Within LDA, a neutral vacant Sn site (next to 4 S and 2 Se) in HfSn3S7Se (Cm) (24-atom cell) is found to have a theoretical gap between filled and empty levels of 0.025 eV.

Within LAK, Ta6TiC7 (R-3m) (remark: doubtful: it includes the strain energy of another functional's geometry) is found to have a formation energy of -0.72 eV/atom.

The (110) surface plane of iron tetranitride (FeN4) (P-1) (3.6 Å film) was studied in MVS, where its theoretical band gap equals 0.00 eV.

a (100)-oriented PtSn4 surface (P4/nbm) (9.7 Å film) was studied in BEEF-vdW, where its theoretical band gap equals 0.00 eV. As measured, bulk PtSn4 (orthorhombic PtSn4 type, Ccce) has a band gap of 0 eV (metallic, no gap).

Within optPBE-vdW, a neutral Rh-on-Ti antisite in Ti3Rh2In3 (P-62m) (24-atom cell, from the pure elements) (remark: doubtful: it includes the strain energy of another functional's geometry) is found to have a formation energy of 0.85 eV.

Zn incorporated on the Cu sublattice (site 1 of 3) in Ag5Cu3 (P4mm) (1 in 12) was studied in r2SCAN, where its substitution energy equals -0.38 eV.

Mn incorporated on the Fe sublattice (next to 4 Co, 4 Fe and 4 Ni) in Fe5CoPd2Ni2 (P4/mmm) (20% Mn) was studied in MS-PBEl, where its density of states within about 0.4 eV of the Fermi level equals 0.655 states/eV per atom, its spin polarisation near the Fermi level equals -53.22 %, its net spin moment of the cell equals 19.58 μB and its largest spin moment on one atom equals 3.465 μB.

Within HSE12s, the (010) surface of TiAlNb2C4 (C2/m) (7.7 Å film) is found to have a density of states within about 0.2 eV of the Fermi level of 0.240 states/eV per atom.